{"formula": "Cu14InGa", "sg": "P4/mmm", "case": "neutral Cu vacancy (site 3 of 5), 32-atom cell", "xc": "DFT-r2SCAN", "electronic density of states near the Fermi level (within about 0.4 eV) [states/eV per atom]": 0.290}
{"formula": "cubic Co4InO8", "sg": "F-43m", "xc": "PET-OMat-S (machine-learned potential)", "longitudinal sound velocity vl (polycrystalline) [km/s]": 6.105, "S-wave velocity of the polycrystalline material [km/s]": 2.913, "Debye temperature (elastic) [K]": 440.9}
{"formula": "monoclinic Pt2Ni5", "sg": "C2/m", "case": "(001)-oriented surface, 5.7 Å thick film", "xc": "DFT-PBEsol", "vacuum work function [eV]": 4.59}
{"formula": "triclinic BaAg2Bi2", "sg": "P-1", "xc": "MGGAC", "electronic density of states near the Fermi level (within about 0.4 eV) [states/eV per atom]": 0.318}
{"formula": "orthorhombic BaCrO4", "sg": "Cmcm", "xc": "DFT-PBEsol", "bulk modulus [GPa]": 45, "measured": "BaCrO4 (Pnma): bulk modulus 53 GPa (high-pressure X-ray diffraction in methanol-ethanol)"}
{"formula": "Pt7Ni2", "case": "(11-20) film, about 7 Å thick ({211} on the underlying cubic axes), with Ir for the outermost Pt", "xc": "DFT-r2SCAN", "electronic density of states near the Fermi level (within about 0.2 eV) [states/eV per atom]": 0.985, "spin polarisation near the Fermi level [%]": -9.02, "largest on-site spin moment [μ_B]": 1.184}
{"formula": "CsLiCdO2", "sg": "P-1", "case": "(010) surface, 22.5 Å film", "xc": "HSEsol", "IP [eV]": 4.41}
{"formula": "Zr4SeS3", "sg": "C2", "xc": "DFT-PBEsol", "volume [Å³ per atom]": 17.8}